Calculated properties

formula	symmetry	system	functional	remark	mean atomic volume [Å³ per atom]	experiment
WO3	P-421m	-	PET-OMAD-S (machine-learned potential)	-	13.9	WO3 (P21/c): volume = 13.22 Å³/atom (diffraction)
CrCdSe2	R3m	-	LDA	-	25.0	-
GeSiO4	Cc	+1% biaxial strain in the (100) plane	rigid-ion Morse (force field)	-	15.5	-
3C-SiC	F-43m	+2% biaxial strain in the (001) plane	PET-MAD-S 1.6+D3(BJ) (machine-learned potential)	-	10.5	unstrained SiC (F-43m): volume = 10.35 Å³/atom (diffraction)
delafossite TaAgN2	-	+0.5% biaxial strain in the (11-20) plane	PET-MAD-S 1.6 (machine-learned potential)	-	13.6	-
Hf3TiVN5	Imm2	+1% uniaxial strain along [010]	PBE	doubtful	10.9	-
Ta3Hf3BC5	Cm	-0.8% biaxial strain in the (001) plane	PET-OMat-S (machine-learned potential)	-	11.9	-
ReWO6	P4/mmm	+3% uniaxial strain along [001]	PBEsol	-	13.9	-
OsMnO4	Cmmm	-	PBEsol	-	9.8	-
Au3AgIn	P3m1	-	PBE+D3	-	20.4	-
HfZr3O8	P4/mmm	at 6 GPa	r2SCAN	-	10.7	-
ZnNiZr6	Pm-3	+1.6% uniaxial strain along [111]	PBE	-	20.2	-
Mg3PAs	Cmme	-1% biaxial strain in the (100) plane	PET-OMAD-S+D3(BJ) (machine-learned potential)	-	21.2	-
In4TeSeS2	Pm	-	PET-OMat-S (machine-learned potential)	doubtful: it relaxed to a cell whose proportions differ from the given one's by over 8%	29.6	-
CoPd	R-3m	-	PBEsol	-	12.8	-
Bi2Sb4Se2Te7	C2/m	+2.4% uniaxial strain along [010]	LDA	-	31.0	-
Ca2CoAg	P4/mmm	-1% biaxial strain in the (001) plane	PBEsol	-	21.2	-
TiSiO4	C2	+1% biaxial strain in the (010) plane	PBEsol	-	15.3	-
ZnMnSe2	P3m1	-2.4% biaxial strain in the (11-20) plane	BLYP	-	25.5	-
NbWC	P3m1	+1% uniaxial strain along [11-20]	vdW-DF-C09	-	13.2	-
Ge2BiSbTe5	P1	-	PBE	-	33.0	-
CdPbSeTe	Amm2	at 8 GPa	PBE	-	26.5	-
BSb	P-6m2	-	r²SCAN+rVV10	-	23.3	-
InAg	P3m1	+1.6% uniaxial strain along [0001]	r2SCAN	-	21.2	-
HgBr2	P42/nmc	-1% biaxial strain in the (001) plane	PET-MAD-S 1.6+D3(BJ) (machine-learned potential)	-	32.6	unstrained HgBr2 (Cmc21): volume = 32.73 Å³/atom (diffraction)
CuSbTe2	R-3m	-	PBEsol+SOC	-	24.6	-
In2CdSe4	I-42m	at 1.5 GPa	RPBE	-	30.0	-
cubic SnK2Br6	Fm-3m	+0.8% biaxial strain in the (001) plane	r2SCAN	-	33.7	-
ZnMgO2	R-3m	+1.5% uniaxial strain along [11-20]	PET-OMat-S (machine-learned potential)	-	10.0	-
m-NbLaO4	-	-	MACE-MPA-0 (machine-learned potential)	-	14.4	volume = 13.85 Å³/atom (diffraction)
Nb2TiRe	P2/m	-	PET-OMAD-S (machine-learned potential)	-	16.2	-
VBC	P-6m2	+1.2% biaxial strain in the (11-20) plane	MACE-MPA-0 (machine-learned potential)	-	7.5	-